Calculated properties

Compound  Space group  Case  measured  Functional  Remark  Formation energy [eV per atom]
InAlN2  I-42d  -  -  BLYP  doubtful: it includes the strain energy of another functional's geometry  -0.63
WTaS2Se2  #8  -  -  DFT-LDA  doubtful: it includes the strain energy of another functional's geometry  -0.90
Zn2Hg3SeTe4  #8  -  -  PET-OMat-S+D3(BJ) (machine-learned potential)  -  -0.22
A15 AlMo3  #223  -  -  PET-OMat-S (machine-learned potential)  -  -0.21
ZnSeO3 (zinc selenite)  #62  -  ZnSeO3 (β): formation enthalpy = -1.353 eV/atom (298 K, approximate, derived from dissolution enthalpy, acid solution calorimetry)  r²SCAN  doubtful: it includes the strain energy of another functional's geometry  -1.18
MoO3 (molybdenum trioxide)  #129  -  MoO3 (orthorhombic MoO3 type, Pnma): formation enthalpy = -180.3 kcal/mol (298 K)  GGA-PBEsol  -  -1.98
SnCs4Te4  #215  -  -  PET-OMAD-S (machine-learned potential)  -  -0.82
NbAl3Hf2C6  #5  -  -  MACE-MPA-0 (machine-learned potential)  -  -0.17
Pb3SnSe4  #221  -  -  r²SCAN  -  -0.61
PdCuGe4  R-3m  -  -  GGA-PBE  -  -0.05
Cd3F2Br4  #139  -  -  GGA-PBE  -  -1.24
NaPb2ReO6  Fm-3m  -  -  WC  -  -1.43
β-Si3N4  P63/m  -  formation enthalpy = -828 kJ/mol (powder, 298.15 K, fluorine combustion calorimetry)  SevenNet-0+D3(BJ) (machine-learned potential)  -  -1.27
BiSbTe3  #12  nanosheet, 1-layer-thick film  -  MACE-MPA-0 (machine-learned potential)  doubtful: it includes the strain energy of another functional's geometry  -0.20
Al8Cu2RhCo  #89  -  -  GGA-PBEsol  -  -0.37
AgAuNi2  #12  -  -  DFT-LDA  doubtful: it includes the strain energy of another functional's geometry  0.31
Ga3InS4  -  nanosheet  -  DFT-LDA  doubtful: it includes the strain energy of another functional's geometry  -0.66
ZrSe3  -  sheet  -  r²SCAN  -  -1.22
CaCu5-type Ni5Y  -  -  formation enthalpy = -204 kJ/mol (298 K, aluminium solution calorimetry)  GGA-PBEsol  -  -0.33
SiSn  #51  -  -  SevenNet-l3i5+D3(BJ) (machine-learned potential)  -  0.12
r-boron nitride  -  -  formation enthalpy = -247.6 kJ/mol (r-BN (rhombohedral), 298 K, derived from measured w-BN to r-BN transformation enthalpy, transformation enthalpy calorimetry)  DFT-LDA  -  -1.54
PdTa2S6  #12  nanosheet, 1-layer-thick film  -  PET-MAD-S 1.6 (machine-learned potential)  doubtful: it includes the strain energy of another functional's geometry  -0.99
fluorite-type strontium fluoride  -  -  formation enthalpy = -1216.3 kJ/mol (298 K)  rSCAN  doubtful: it includes the strain energy of another functional's geometry  -4.27
Al3In2P5  #44  -  -  GGA-PBEsol  -  -0.42
TaTiSi2  #187  -  -  PET-OMAD-S (machine-learned potential)  -  -0.47
SrHBr (strontium hydride bromide)  #129  -  -  PET-OMAD-S (machine-learned potential)  -  -1.51
TiSnS4  P2/m  sheet, 1 layer  -  RPBE  doubtful: it includes the strain energy of another functional's geometry  -0.77
Zr6Hf2C3N5  #5  -  -  GGA-PBE  -  -1.50
PtK2H4  #139  -  -  DFT-LDA  doubtful: it includes the strain energy of another functional's geometry  -0.57
Al6GaYIn4N12  #1  -  -  GGA-PBEsol  -  -0.84
TiBr2Cl2  P2  -  -  PET-MAD-S 1.6+D3(BJ) (machine-learned potential)  -  -1.72
Hf3S3TeSe2  P31m  -  -  PBE+D3(BJ)  -  -1.42